{"formula": "MgCd2ZnS4", "sg": "P3m1", "xc": "PET-OMAD-S (machine-learned potential)", "wavenumber of the lowest-lying optical phonon at the Brillouin zone centre (negative if imaginary) [1/cm]": 34.63}
{"formula": "hafnium niobium nitride Hf3NbN4", "sg": "#221", "xc": "SCAN", "electronic DOS in a window of about ±0.4 eV centered on the Fermi energy [states/eV per atom]": 0.362}
{"formula": "tungsten molybdenum selenide WMoSe4", "sg": "#187", "case": "substitutional Sb impurity at the W site, under +2.4% of biaxial strain in the (0001) plane, 1 in 4", "xc": "HSE06 hybrid DFT", "total spin magnetic moment of the cell [μB]": 1, "max. atomic spin moment ms [μB]": 0.311}
{"formula": "KBiS2", "case": "(11-20) film, about 10 Å thick, with Ag for the outermost K", "xc": "DFT-LDA", "E_vac − E_CBM [eV]": 4.86}
{"formula": "ZrGeSi4N8", "sg": "#12", "xc": "DFT (PBE)", "electron band mass [mₑ]": 0.34}
{"formula": "Ca2CuO3", "sg": "Immm", "case": "(010) surface, 5.7 Å film", "xc": "MACE-MPA-0 (machine-learned potential)", "specific surface energy [J/m2]": 1.14}
{"formula": "Ga2Al3P2As3", "sg": "#44", "case": "(100) slab, 7.9 Å film", "xc": "TPSS", "calculated direct band gap [eV]": 1.593}
{"formula": "magnesium aluminum hydride MgAl2H8", "case": "substitutional Cd impurity at the Al site in a sheet, 1 in 8", "xc": "DFT (PBE)", "remark": "doubtful: a missing or small moment may come from starting with too little spin, or none", "work function Φ [eV]": 6.76}
{"formula": "ZrTiCl8", "sg": "P2", "xc": "PBE+D3(BJ)", "average volume per atom [Å3/atom]": 26.2}
{"formula": "Sb3As", "sg": "#166", "case": "under +1.5% of biaxial strain in the (0001) plane", "xc": "DFT (PBE)", "unit-cell parameter a [Å]": 8.640, "c [Å]": 11.19}
{"formula": "ruthenium nickel silicide RuNiSi2", "sg": "#4", "case": "(001) slab, 13.7 Å film", "xc": "DFT (PBE)", "work function Φ [eV]": 4.45}
{"formula": "HfSnS3Se", "sg": "#156", "case": "substitutional Cl impurity at the S site (site 2 of 3), 1 in 12", "xc": "r2SCAN+D3(BJ)", "unit-cell parameter a [Å]": 3.662, "c [Å]": 11.95, "doped-site bond distance d_avg, averaged over the 3 nearest neighbours [Å]": 2.655, "volumetric strain based on volume per atom [%]": -0.534}
{"formula": "barium cadmium antimonide BaCd2Sb2", "sg": "#164", "case": "(10-11) slab, 3.7 Å film", "xc": "DFT (PBE)", "average nearest-neighbour interatomic distance [Å]": 2.981, "extent of the slab's atomic coordinates along the surface normal [Å]": 1.206, "shortest interatomic distance [Å]": 2.858}
{"formula": "vanadium molybdenum oxide VMoO5", "sg": "#85", "case": "nanosheet, 2 layers", "xc": "rVV10", "energy of cleavage [J/m2]": 0.68}
{"formula": "MgSiO3", "sg": "#12", "case": "neutral O vacancy (next to 1 Si), 30-atom cell", "expt.": "undoped MgSiO3 (enstatite, Pbca): band gap 8.8 eV (300 K, normal-incidence specular reflectance)", "xc": "HSE06@PBE", "calculated maximum gap around the Fermi energy [eV]": 4.533, "calculated E_LUMO − E_HOMO [eV]": 4.533}
{"formula": "alpha-quartz GeO2", "expt.": "formation enthalpy -550 kJ/mol, or -1.9 eV/atom (298 K, thermochemical tables)", "xc": "DFT-LDA", "ΔHf [eV atom⁻¹]": -1.94}
{"formula": "KO3Br", "sg": "R3m", "case": "(11-20) surface, 9.1 Å film", "xc": "HSE06@PBE", "calculated direct band gap [eV]": 5.787}
{"formula": "CoAl2O4", "sg": "Fd-3m", "case": "neutral Al vacancy, 28-atom cell", "xc": "DFT (PBEsol)", "remark": "doubtful", "total spin magnetic moment of the cell [μB]": 0.000, "max. atomic spin moment ms [μB]": 2.803}
{"formula": "LaCoO3", "sg": "R-3c", "case": "(11-20) surface, 10.8 Å film", "xc": "PET-MAD-S 1.6 (machine-learned potential)", "specific surface energy [J/m2]": 1.49}
{"formula": "cesium thallium chloride CsTlCl3", "sg": "#225", "xc": "r2SCAN meta-GGA", "ΔHf [eV atom⁻¹]": -1.55}
{"formula": "Ga5Al3N8", "sg": "Cm", "case": "In substituting for Ga (site 3 of 4), 1 in 10", "xc": "HSE06@PBE", "calculated maximum gap around the Fermi energy [eV]": 3.744, "calculated E_LUMO − E_HOMO [eV]": 3.744}
{"formula": "intermetallic Pt2CuAl6", "sg": "#164", "xc": "PET-OMAD-S (machine-learned potential)", "Voigt–Reuss–Hill shear modulus [GPa]": 42.23, "VRH-averaged elastic modulus E [GPa]": 112.3, "stiffness matrix element C11 [GPa]": 167.0, "stiffness matrix element C12 [GPa]": 80.39, "stiffness matrix element C13 [GPa]": 77.13, "stiffness matrix element C33 [GPa]": 186.5}
{"formula": "GeSi2C2Sn", "sg": "#156", "xc": "DFT-LDA", "electronic DOS in a window of about ±0.4 eV centered on the Fermi energy [states/eV per atom]": 0.128}
{"formula": "indium gallium magnesium oxide InGaMgO4", "sg": "#160", "xc": "DFT (PBEsol)", "ΔHf [eV atom⁻¹]": -2.07}